Simulation summary

Compound, Space group, Case, experiment, Method, Atomic volume [Å3/atom]
Hf3Nb3C4, P3m1, 5 GPa, -, MACE-MPA-0 (machine-learned potential), 14.0
Au2SrSnO4, P-3m1, +3.6% biaxial strain in the (10-10) plane, -, SevenNet-l3i5 (machine-learned potential), 18.2
Cu2Pt3, P-3m1, -, -, DFT-PBE, 15.3
paraelectric LiNbO3, -, -4.5% (0001) biaxial strain, unstrained LiNbO3 (R-3c): volume 10.29 Å³/atom (diffraction), DFT-PBEsol, 10.0